When rhombohedral YCaPS (R3m) is calculated with r²SCAN+rVV10, the ΔE_f is -2.10 eV/atom.
When a monoclinic intermetallic In4Bi3(1 0 0) slab (P21/m) is calculated with r²SCAN+rVV10, the surface energy σ is 0.54 J/m^2.
When tetragonal K2CuNpO6 (potassium copper neptunium oxide) (I4/m) is calculated with r²SCAN+U, the elastic shear modulus is 31.7 GPa and the elastic modulus (E) is 80.4 GPa.
When trigonal RbB4N4 (P-3m1) is calculated with r²SCAN+rVV10, the absolute reflectance anisotropy between polarizations at 1550 nm is 46 points.
When tetragonal CaCeN2 (calcium cerium nitride) (I41/amd) is calculated with DFT-r2SCAN, the magnetic moment is 0.00 Bohr magnetons per atom.
When K2NpO4 (I4/mmm) is calculated with r²SCAN+U, the mean atomic volume is 17.4 Å³/atom.
When cubic intermetallic Li2PdSn (F-43m) (spin-orbit: if heavy) is calculated with the Boltzmann equation for a metal (on r²SCAN's electron-phonon coupling, with PBEsol's spin-orbit correction), the electron-phonon resistivity ρ_e-ph at T = 300 K is 8.51 μΩ·cm, the r2SCAN electron-phonon resistivity at 300 K in the lowest-resistivity direction, including any SOC correction is 8.51 μΩ·cm, the ratio of worst-direction to best-direction resistivity in r2SCAN, after any SOC correction is 1.00, the electron mean free path λ at 300 K (r2SCAN, with any SOC correction) is 11.3 nm, the Drude momentum relaxation time of electrons at 300 K in r2SCAN, with any spin-orbit coupling correction included is 10.9 fs and the r2SCAN resistivity of a square wire of width 8 nm at 300 K, including any spin-orbit correction is 19.9 μΩ·cm.
When cubic Li2AgSb (lithium silver antimonide) (F-43m) is calculated with DFT-r2SCAN, the mean atomic volume is 18.1 Å³/atom. When it is measured, the volume is 17.83 Å³/atom (diffraction).
When a cubic intermetallic ScZrRu2(2 1 1) slab (Fm-3m) is calculated with DFT-r2SCAN, the surface energy σ is 2.46 J/m^2.
We ran DFT-r2SCAN on tetragonal ZrNbC2 (zirconium niobium carbide) (P4/nmm) and found that its magnetic moment is 0.00 Bohr magnetons per atom.
We ran DFT-r2SCAN on the (102) surface of Fe2NiBe2Ga (P4/mmm) and found that its work function is 4.59 eV.
We ran DFT-HSE06 on 2H-WTe2 and found that its mean atomic volume is 27.2 Å³/atom.
We ran r²SCAN, with independent particles on cubic intermetallic ZrRuRhAl (F-43m) (gap: HSE06) and found that its film thickness required to reach an optical density of 3 at 193 nm is 45 nm, its index of refraction of the film at 193 nm is 1.52 and its extinction coefficient k of the film at 193 nm is 2.38.
We ran DFT-r2SCAN on tetragonal VOF3 (I41/a) and found that its incompressibility is 20 GPa.
We ran optB86b-vdW on AuPbBi (P4/nmm) and found that its ΔE_f is 0.00 eV/atom.
We ran DFT-r2SCAN on Sr2BiCdO6 (P21/c) and found that its rms Fermi velocity is 1.42 10⁵ m/s, its plasma frequency along the a axis is 1.26 eV, its plasma energy along the b direction is 1.37 eV and its unscreened plasma frequency along c is 1.28 eV.
We ran DFT-r2SCAN on Hf5TaC6 (C2/m) and found that its magnetic moment is 0.00 Bohr magnetons per atom.
When corundum-type In2O3 (R-3c) is calculated with DFT-HSE06, the calculated E_g^dir is 2.74 eV. As measured, In2O3 (cubic, Ia-3) has a band gap of 2.8 eV (direct).
We ran r²SCAN with the gap of HSE06, with independent particles on Ca2Hf2TiSn3O14 (Cc) and found that its maximum principal long-wavelength index of refraction is 2.01 and its WDD single-effective-oscillator energy E_o is 9.6 eV.
When rhombohedral Mo2VHf2ScC6 (R-3m) is calculated with DFT-r2SCAN (remark: the magnetic order is undecided), the magnetic moment is 0.06 Bohr magnetons per atom.
When monoclinic Cu2GeO3 (C2/c) is calculated with DFT-HSE06, the calculated E_g^dir is 2.57 eV, the density is 5.57 g/cm3 and the energy relative to competing phases is 87 meV atom⁻¹.
When cubic intermetallic ScMgPt2 (Fm-3m) is calculated with DFT-r2SCAN, the incompressibility is 140 GPa.
We ran PBEsol, with HSE06's band energies on hexagonal HfI2 (hafnium iodide) (P63/mmc) (carriers: holes) and found that its percentage of hole resistivity due to acoustic phonon scattering (rounded to the nearest 5%) is 45 % and its valence-band DOS mass m*_DOS based on HSE06 band energies is 0.58 m0.
We ran r²SCAN+rVV10 on triclinic TlSbSe2 (P-1) and found that its mean atomic volume is 29.4 Å³/atom. When TlSbSe2 (Cmmm) is measured, the volume is 28.21 Å³/atom (diffraction).
When rhombohedral FeVO3 (iron vanadium oxide) (R-3) is calculated with r²SCAN+U, the calculated E_g^dir is 0.76 eV.
When Y2Sn3Te6 (C2/m) is calculated with r²SCAN+rVV10, the wavenumber of the softest optical phonon is 17 cm-1 and the maximum phonon frequency ω_max at Γ (with NAC) is 166 cm-1.
When orthorhombic KGaO2 (potassium gallium oxide) (Ima2) is calculated with r²SCAN+rVV10, the ΔE_f is -2.05 eV/atom.
When Sn2GeRuS4 (P1) is calculated with DFT-r2SCAN, the ΔE_f is -0.47 eV/atom.
We ran DFT-PBEsol on a hexagonal intermetallic Pt2Ga3(10-10) slab (P63/mmc) and found that its work function is 4.34 eV.
When cubic Y3ThN4 (yttrium thorium nitride) (Pm-3m) (spin-orbit: if heavy) is calculated with the Boltzmann equation for a metal (r²SCAN, scaled by Ziman's formula, with PBEsol's spin-orbit correction), the Ziman resistivity ρ_e-ph at T = 77 K (r²SCAN plus SOC correction, if any) is 0.90 μΩ·cm.
When cubic intermetallic Li2NiSn (F-43m) (spin-orbit: if heavy) is calculated with the Boltzmann equation for a metal (r²SCAN, scaled by Ziman's formula, with PBEsol's spin-orbit correction), the Ziman resistivity ρ_e-ph at T = 77 K (r²SCAN plus SOC correction, if any) is 1.15 μΩ·cm.
We ran DFT-r2SCAN on the (10-10) surface of WMoB8 (P-6m2) and found that its surface energy σ is 2.92 J/m^2.